Ca₆S₈Zr in Fm3̄m; HISS+SOC; calculated smallest direct gap 3.512 eV
GeSi₃ in P4̄m2, under uniaxial strain of +1.6% in the [100] direction; TASK; calculated smallest direct gap 0.899 eV
O₈ScTa₂Y in P2; DD-RSH-CAM+SOC; calculated smallest direct gap 7.255 eV
CsHIRb₃Te in Imm2, shear strain of +4.5% between the [100] and [010] directions; HSE06; calculated smallest direct gap 2.844 eV
C₂InKO₆ in R3̄; HISS; calculated smallest direct gap 7.269 eV
hafnium diselenide in R3̄m; sX-LDA; calculated smallest direct gap 1.756 eV [observed: HfSe2 (1T, P-3m1): smallest direct gap 2.02 eV (reflectivity)]
GeS₃Se₇Zr₄ in P3m1, same cell size and shape as HfZr₄S₃Se₇; r2SCAN+D3(BJ) (remark: doubtful: the gap is so narrow that the bands may be crossed or inverted); calculated smallest direct gap 0.793 eV
Ca₂IP in R3m; HSE06; calculated smallest direct gap 2.809 eV
As₂B₃Sb in I4̄m2; WC; calculated smallest direct gap 0.825 eV
AlAsPTl in Cm; evGW@r2SCAN; calculated smallest direct gap 0.961 eV
CaF₆K₂Mg in Fm3̄m, same cell size and shape as Rb₂CaMgF₆; LDA; calculated smallest direct gap 6.610 eV
CdCsNaSe₂ in I4̄m2, same cell size and shape as CsNaCdS₂; HSE06; calculated smallest direct gap 2.367 eV
Be₂Hg₂SSe₃ in P3m1, same cell size and shape as Cd₂Be₂SSe₃; HSE06; calculated smallest direct gap 1.015 eV
GeINaO₆ in P312; HSE06; calculated smallest direct gap 4.923 eV
AsO₄Sb in I4₁md, same cell size and shape as RuAsO₄; HSE06; calculated smallest direct gap 3.279 eV
wurtzite beryllium oxide in P6₃mc; evGW0@PBEsol; calculated smallest direct gap 10.71 eV [observed: band gap 10.59 eV (wurtzite)]
CdMg₂Se₂Te₄Zn₃ in C2; DD-r2SCANH; calculated smallest direct gap 2.475 eV
F₄H₂Hg in C2/m; GW (G0W0@HSE06); calculated smallest direct gap 6.928 eV
strontium orthogermanate in I4/mmm, +2% biaxial strain parallel to (001); HSE06; calculated smallest direct gap 4.846 eV
CsSrH2F in P4/mmm; DD-r2SCANH+SOC; calculated smallest direct gap 5.454 eV
Ca4N2HI in R-3m; optB88-vdW; calculated smallest direct gap 2.324 eV
AsF₄ in P1, at 3 gigapascals; rVV10; calculated smallest direct gap 4.489 eV
Cd₃Mg₂S₄Se in R3m, -0.75% biaxial strain parallel to (101̄0); HSE06; calculated smallest direct gap 2.118 eV; energy relative to the unstrained cell 0.736 meV/atom; mean in-plane stress, positive in tension -0.627 GPa
CuO₄P in I4̄, same cell size and shape as CuAsO₄; HSE06; calculated smallest direct gap 1.991 eV